Q: What does PET-MAD-S 1.6+D3(BJ) (machine-learned potential) give for Li8SnO6 [R-3, rhombohedral]?
A: The volume is 8.5 Å^3/atom.
As measured, it has a volume of 8.77 Å³/atom (diffraction).

Q: What does PBE give for PtAgCuAl [Pmmm] (+3.6% uniaxial strain along [001], other dimensions held)?
A: The density of states within about 0.2 eV of the Fermi energy is 0.383 states/eV per atom, the elastic strain energy is 10.69 meV per atom and the axial stress under uniaxial loading (tensile positive) is 6.256 GPa.

Q: What does MACE-MPA-0 (machine-learned potential) give for LaPb2TaO6 [C2/m, monoclinic]?
A: The Hill-averaged shear modulus GH is 36.48 GPa, the Young's modulus E in the Hill approximation is 98.07 GPa, the Poisson's ratio (Voigt–Reuss–Hill average) is 0.344, the longitudinal sound speed in the polycrystalline material is 4.198 km/s, the polycrystalline shear wave velocity is 2.047 km/s and the Debye characteristic temperature from elastic data is 272.6 K.

Task: estimate the PBEsol result for TlGeI3 [R3m].
Answer: ΔHf -0.57 eV per atom

Task: estimate the Stillinger-Weber (force field) result for CdZn5S5Se [P3m1, trigonal] (-2% biaxial strain in the (11-20) plane).
Answer: elastic strain energy 7.637 meV per atom and mean in-plane stress σ∥ (positive = tensile) -3.001 GPa

Q: What does PBEsol give for BaSrNb2O6 [P4/mmm, tetragonal] (-0.75% biaxial strain in the (001) plane)?
A: The calculated band-gap energy is 0.00 eV.

Task: estimate the SevenNet-l3i5+D3(BJ) (machine-learned potential) result for In6TeSSe4 [Cm, monoclinic] (-3.6% biaxial strain in the (001) plane).
Answer: volume 27.2 Å^3/atom

Task: estimate the r2SCAN result for ScLuAl2O6 [P21/c].
Answer: hole conductivity effective mass (directional harmonic mean) 1.284 m₀